{"formula": "Ta₈Ni₈GeSi₇", "sg": "Pm", "xc": "DFT (r2SCAN)", "fully quasi-harmonic mean linear thermal expansivity at T = 300 K computed with r2SCAN [ppm/K]": 7.6, "fraction of the positive contribution to thermal expansion canceled by modes with negative Grüneisen parameters at 300 K (r2SCAN) [%]": 0.0, "thermal expansion mismatch (r2SCAN mean α_L over 300–1000 K vs. 8 × 10⁻⁶/K) [ppm/K]": 0.0}
{"formula": "LaRhSi₂", "sg": "Cmcm", "xc": "DFT (r2SCAN)", "calculated electronic band gap [eV]": 0.0, "experiment": "band gap 0 eV (oC16 (CeNiSi2 type), a metal, no gap)"}
{"formula": "LaPt2CdIn", "sg": "I-4m2", "case": "element: La", "xc": "PBEsol, harmonic", "DFT-PBEsol per-axis ⟨u²⟩^(1/2) of La at T = 298 K [Å]": 0.103}
{"formula": "LuInF₆", "sg": "R3̄", "xc": "DFT (r2SCAN)", "remark": "without LO-TO splitting", "highest phonon wavenumber at q = 0 (without LO–TO splitting) [1/cm]": 609}
{"formula": "alpha-B₂O₃", "sg": "P3₁21", "xc": "DFT (r2SCAN)", "piezoelectric d coefficient for hydrostatic loading [pC/N]": 0.0, "maximum shear piezoelectric coefficient [pC/N]": 3.0, "maximum thickness-shear electromechanical coupling coefficient k² [%]": 1.5}
{"formula": "RuPd3Al4", "sg": "Im-3m", "xc": "a learned potential, quasi-harmonic to first order, on a structure that the potential relaxed and DFT didn't", "average linear thermal expansion coefficient at 300 K (machine-learning potential) [ppm/K]": 11.3, "mean linear thermal expansion coefficient from 300 to 1000 K predicted by a machine-learning potential [ppm/K]": 12.0, "Grüneisen parameter γ at 300 K (MLIP)": 2.24, "MLIP-predicted isochoric thermal pressure coefficient at 300 K [MPa/K]": 6.14, "axial thermal expansivity along a at T = 300 K using a machine-learned force field [ppm/K]": 11.3, "MLIP-predicted axial thermal expansion coefficient α_b at 300 K [ppm/K]": 11.3}
{"formula": "cubic K2SiF6", "sg": "Fm-3m", "xc": "r²SCAN+rVV10", "volumetric mass density [g/cm^3]": 2.92, "ΔE vs. competing phases [meV/atom]": 5, "cohesive energy [eV per atom]": 4.79, "experiment": "density 2.668 g/cm³ (hieratite, calculated from unit cell, X-ray)"}
{"formula": "MoNi₂B", "sg": "Pnma", "xc": "DFT (r2SCAN)", "mean atomic volume [Å3/atom]": 10}
{"formula": "PbHfO₃", "sg": "R3m", "xc": "hybrid DFT (HSE06)", "calculated minimum vertical gap between the valence and conduction bands [eV]": 4.13, "experiment": "PbHfO3 (perovskite, Pbam): band gap 3.4 eV (optical measurement)"}
{"formula": "Mn₂FeSbO₆", "sg": "R3", "xc": "r²SCAN+U", "net spin moment [μB per atom]": 0.5, "experiment": "Mn2FeSbO6 (ilmenite-type, Fe/Sb disordered, R-3): saturation moment per atom 0.435 μB (ceramic, 10 K, SQUID magnetometry)"}
{"formula": "anti-CdI2-type Ti₂O", "sg": "P3̄m1", "xc": "DFT (r2SCAN)", "volumetric mass density [g/cm^3]": 5.11, "ΔE vs. competing phases [meV/atom]": 6, "cohesive energy [eV per atom]": 6.05, "DOS at E_F [per eV per atom]": 0.31, "experiment": "density 5 g/cm³ (hexagonal, X-ray density)"}
{"formula": "RbBi(IO₃)₄", "sg": "Cc", "xc": "r²SCAN+rVV10", "mean atomic volume [Å3/atom]": 16}
{"formula": "BaSrCaSeO₆", "sg": "F4̄3m", "xc": "hybrid DFT (HSE06)", "calculated electronic band gap [eV]": 4.5}
{"formula": "Li₃Au₂I₅", "sg": "C222₁", "xc": "r²SCAN+rVV10", "volumetric mass density [g/cm^3]": 5.31, "ΔE vs. competing phases [meV/atom]": 36, "cohesive energy [eV per atom]": 2.78}
{"formula": "Pd₃H₂", "sg": "P3̄m1", "xc": "DFT (r2SCAN)", "mean atomic volume [Å3/atom]": 10}
{"formula": "HgGaF₄", "sg": "P1̄", "xc": "DFT (r2SCAN)", "mean atomic volume [Å3/atom]": 16}